Q: What does r2SCAN meta-GGA give for Al2N in P3m1?
A: The volume per atom is 13.0 A^3/atom.

Task: estimate the r2SCAN+U result for AlMo$_{2}$B$_{3}$O$_{9}$ in No. 165.
Answer: volume per atom 9.4 A^3/atom

Task: estimate the r2SCAN meta-GGA result for Al$_{4}$Co$_{5}$Si in No. 123.
Answer: volume per atom 11.1 A^3/atom

Q: What does r2SCAN meta-GGA give for Ti$_{2}$Hf$_{5}$B$_{2}$ in No. 139?
A: The volume per atom is 18.1 A^3/atom.

Q: What does r2SCAN meta-GGA give for Ga$_{4}$YN$_{5}$ in No. 160?
A: The volume per atom is 12.2 A^3/atom.

Task: estimate the DFT (PBEsol) result for Nb$_{2}$TiS$_{4}$ in No. 58.
Answer: volume per atom 16.7 A^3/atom

Task: estimate the r2SCAN meta-GGA result for TcY$_{3}$O$_{7}$ in No. 20.
Answer: volume per atom 13.1 A^3/atom

Task: estimate the r2SCAN meta-GGA result for Sn$_{2}$Cr$_{14}$Ni$_{8}$Be$_{7}$O$_{40}$ in No. 1.
Answer: volume per atom 9.7 A^3/atom

Task: estimate the r2SCAN meta-GGA result for Sr3As2 in Cmcm.
Answer: volume per atom 34.1 A^3/atom

Q: What does r2SCAN meta-GGA give for Zn$_{2}$N in No. 206?
A: The volume per atom is 12.6 A^3/atom.

Task: estimate the r2SCAN meta-GGA result for FeCr$_{2}$P$_{3}$ in No. 14.
Answer: volume per atom 12.6 A^3/atom

Q: What does r2SCAN meta-GGA give for Ta$_{4}$TiB$_{6}$ in No. 65?
A: The volume per atom is 10.5 A^3/atom.

Task: estimate the r2SCAN+rVV10 result for CrInZn$_{2}$S$_{5}$ in No. 7.
Answer: volume per atom 20.7 A^3/atom

Task: estimate the r2SCAN+rVV10 result for Mg3NiSb in P2.
Answer: volume per atom 22.0 A^3/atom

Task: estimate the r2SCAN+rVV10 result for Zn$_{2}$S$_{3}$ in No. 141.
Answer: volume per atom 20.9 A^3/atom

Task: estimate the r2SCAN meta-GGA result for Al$_{3}$MgO in No. 129.
Answer: volume per atom 13.6 A^3/atom

Q: What does r2SCAN meta-GGA give for Ti4NbWN6 in Cm?
A: The volume per atom is 9.8 A^3/atom.

Q: What does r2SCAN+U give for Ni$_{2}$Ba$_{2}$TeIO$_{12}$ in No. 5?
A: The volume per atom is 14.6 A^3/atom.

Q: What does r2SCAN+rVV10 give for Sn$_{2}$BaAs$_{2}$ in No. 166?
A: The volume per atom is 29.2 A^3/atom.

Q: What does r2SCAN+rVV10 give for SbB$_{2}$CO$_{6}$ in No. 1?
A: The volume per atom is 12.7 A^3/atom.

Q: What does r2SCAN+U give for RhCu$_{2}$O$_{2}$F in No. 11?
A: The volume per atom is 12.3 A^3/atom.

Task: estimate the r2SCAN+U result for Sn$_{4}$Mn$_{3}$Li$_{8}$O$_{15}$ in No. 8.
Answer: volume per atom 10.6 A^3/atom

Q: What does r2SCAN meta-GGA give for IrYLaO$_{5}$ in No. 12?
A: The volume per atom is 14.6 A^3/atom.

Q: What does r2SCAN meta-GGA give for RbCl$_{4}$F$_{5}$ in No. 87?
A: The volume per atom is 21.9 A^3/atom.

Task: estimate the DFT (PBEsol) result for InPd in No. 198.
Answer: volume per atom 17.5 A^3/atom

Q: What does r2SCAN meta-GGA give for wadeite-type TiK2Si3O9?
A: The volume per atom is 13.2 A^3/atom.
Experimentally, TiK2Si3O9 (P63/m) has a volume of 13.16 Å³/atom (diffraction).

Q: What does r2SCAN meta-GGA give for Mn$_{2}$NiLaN$_{3}$ in No. 71?
A: The volume per atom is 11.9 A^3/atom.

Task: estimate the r2SCAN+rVV10 result for BiAsS$_{3}$ in No. 1.
Answer: volume per atom 24.6 A^3/atom

Q: What does r2SCAN meta-GGA give for GaScSiO$_{5}$ in No. 99?
A: The volume per atom is 11.2 A^3/atom.

Q: What does r2SCAN meta-GGA give for Ga$_{3}$Cu$_{8}$Ti$_{5}$ in No. 47?
A: The volume per atom is 13.6 A^3/atom.

Task: estimate the r2SCAN meta-GGA result for TiAu$_{2}$Si in No. 47.
Answer: volume per atom 16.4 A^3/atom

Task: estimate the r2SCAN+rVV10 result for rock salt YAs.
Answer: volume per atom 24.4 A^3/atom
Measurements on it find a volume of 24.21 Å³/atom (diffraction).